Simulation summary

HfPtSe6V in P3m1 (ε_biax = +1% in the (11-20) plane) was studied in PBE+D3(BJ), where its calculated E_gap equals 0.00 eV.

Within HSEsol, I2MoP2V in P-6m2 (external pressure of 0.5 GPa) is found to have a calculated E_gap of 0.00 eV.

Within PBE, ordered Sn0.5Ge0.5O2 in P2_1/c is found to have a calculated E_gap of 1.10 eV.

MoN4Nb2Ti in P3m1 (ε_biax = -0.5% in the (11-20) plane) was studied in optB88-vdW, where its calculated E_gap equals 0.00 eV.

Nb6AlSiC4 in P-6m2 (+3% shear strain between [11-20] and [1-100]) was studied in r²SCAN, where its calculated E_gap equals 0.00 eV.

NaO in P-62m was studied in PBE0@PBE, where its calculated E_gap equals 4.58 eV.

Within PBEsol, AgPdSn8 in C222 is found to have a calculated E_gap of 0.00 eV.

C2O6Sn in C222 (external pressure of 2.5 GPa) was studied in LDA, where its calculated E_gap equals 1.85 eV.

Within HSE06@PBE, ordered SrHf0.5Zr0.5O3 in P4/mmm is found to have a calculated E_gap of 5.30 eV.

Within PBE, HfO4W in Pc (sheared by +1.2% between the [001] and [010] axes) is found to have a calculated E_gap of 0.00 eV.

Within r²SCAN, ordered Sn0.375Ge0.625 in Pm (ε_biax = -0.5% in the (001) plane) is found to have a calculated E_gap of 0.00 eV.

Within PBEsol, Ga2InP3 in Cm (+1.5% [100] uniaxial strain) is found to have a calculated E_gap of 1.04 eV.

As2O5Si in Cmc2_1 (using the Sb2SiO5 cell parameters) was studied in PBE0@PBE, where its calculated E_gap equals 5.47 eV.

LiMnO2 in P2/c was studied in PBE0, where its calculated E_gap equals 4.15 eV.

Within LDA, ordered W0.5Mo0.5 in P4/mmm (using the WRu cell parameters) is found to have a calculated E_gap of 0.00 eV.

Within GW (G0W0 from PBE), hexagonal LiO in P6_3/mmc (+1% [11-20] uniaxial strain) is found to have a calculated E_gap of 5.31 eV. As measured, unstrained LiO (P63/mmc) has an optical gap of 3.0 eV (powder, 295 K, UV/Vis diffuse reflectance).

HfTiO4 in I-4m2 was studied in LAK, where its calculated E_gap equals 2.85 eV. When HfTiO4 (orthorhombic, Pbcn) is measured, the optical gap is 3.42 eV (film, as deposited, indirect allowed transition, XPS Hf:Ti 0.48:0.52, optical absorption).

Within HSE06, ordered Cd0.5Hg0.5S0.5Se0.5 in R3m (ε_biax = -4.5% in the (0001) plane) is found to have a calculated E_gap of 0.72 eV.

AlBN2 in P3m1 (-3% equibiaxial strain in (0001), other strain components zero) was studied in HSE06@PBE, where its calculated E_gap equals 4.82 eV.

Within HSE06@PBE, Ga5InN6 in Cm (+3% strain along [001], no Poisson relaxation) is found to have a calculated E_gap of 2.08 eV.

Within SCAN, GeSc2Te4 in I-4m2 is found to have a calculated E_gap of 0.39 eV.

Within PBE, CCrTe in Pmn2_1 (ε_biax = +1% in the (010) plane) is found to have a calculated E_gap of 0.00 eV.

BaO6PbTi2 in Fm-3m was studied in WC, where its calculated E_gap equals 1.86 eV.

Within PBE, ordered LiTa0.5Nb0.5O3 in R3 (ε_biax = +1.2% in the (0001) plane) is found to have a calculated E_gap of 3.54 eV.

Within PBEsol, Al5As7Ga2 in C2 (ε_biax = -3% in the (100) plane) is found to have a calculated E_gap of 1.00 eV.

Within HSE06@PBE, ZnTe in F-43m is found to have a calculated E_gap of 1.91 eV. In experiments on ZnTe (F-43m), the band gap is 2.3 eV (300 K).

Within LDA, TiV2NbO8 in Pm (-3% uniaxial strain along [001]) is found to have a calculated E_gap of 0.00 eV.

Within LDA (VWN), ordered Sc0.75Al0.25N in R-3m (remark: doubtful: the gap is so narrow that the bands may be crossed or inverted) is found to have a calculated E_gap of 0.11 eV.

Within HSE06@PBE, beta-tridymite SiO2 in P63/mmc (+3% shear strain between [1-100] and [11-20]) is found to have a calculated E_gap of 7.12 eV. Measurements on unstrained SiO2 (phase not stated) find a band gap of 8.6 eV.

Ir3Ni2RuSi3 in P3m1 was studied in r²SCAN, where its calculated E_gap equals 0.00 eV.

KTaO3 in Pm-3m was studied in GW (G0W0 from LDA), where its calculated E_gap equals 3.58 eV. In the lab, it shows a band gap of 3.6 eV (powder, diffuse reflectance absorption spectroscopy).

ordered CsPbBr1.5Cl1.5 in R-3m (ε_biax = +1% in the (0001) plane) was studied in HSE06@PBE, where its calculated E_gap equals 2.22 eV. Experimentally, unstrained CsPbBr1.5Cl1.5 (alloy, Pnma) has a band gap of 2.72 eV.